formula  symmetry  case  measured  functional  average volume per atom [A^3/atom]
AlB2-type VB2  P6/mmm  -1.6% uniaxial strain along [1-100]  unstrained VB2 (P6/mmm): volume 7.93 Å³/atom (295 K, diffraction)  PBE  7.8
ordered WSe1.75Te0.25  P3m1  (0001)-plane biaxial strain: -4.5%  -  PET-MAD-S 1.6+D3(BJ) (machine-learned potential)  19.9